GeTe (germanium(II) telluride) (Pnma, #62)
functional: r2SCAN+rVV10
average volume per atom: 28.4 Å^3/atom
lab value: GeTe (Fm-3m): volume 27.27 Å³/atom (diffraction)

AlIn<sub>2</sub>Cu<sub>3</sub>O<sub>6</sub> (P6<sub>3</sub>/mcm, #193)
functional: r2SCAN+U
average volume per atom: 12.4 Å^3/atom

CoSbS (cobalt sulfoantimonide) (Pca2<sub>1</sub>, #29)
functional: r2SCAN+rVV10
average volume per atom: 16.4 Å^3/atom
lab value: CoSbS (Pmn21): volume 17.15 Å³/atom (diffraction)

TlAgBi2SnSe2S3 (R3m)
functional: r2SCAN+rVV10
average volume per atom: 25.4 Å^3/atom

Ca5AsS4 (I4/m)
functional: r2SCAN+rVV10
average volume per atom: 23.6 Å^3/atom

Sn4Si2TeSe2S5 (P1)
functional: r2SCAN+rVV10
average volume per atom: 26.2 Å^3/atom

NbTi<sub>2</sub>C<sub>2</sub>N (P6<sub>3</sub>/mmc, #194)
functional: PBEsol
average volume per atom: 10.1 Å^3/atom

SrCdSnGeO6 (R3)
functional: HSE06
average volume per atom: 12.9 Å^3/atom